* PbNi2F6 in P-31m: r2SCAN+U atomic volume 14 A^3/atom
* intermetallic Co₂TiSn in P4/mmm: r2SCAN atomic volume 14 A^3/atom [measured: Co2TiSn (Fm-3m): volume = 13.96 Å³/atom (diffraction)]
* vanadium silver carbide V₁₅AgC₈ in Cm: r2SCAN atomic volume 11 A^3/atom
* cadmium hafnium nitride CdHf₄N₃ in P6₃/mmc: r2SCAN atomic volume 14 A^3/atom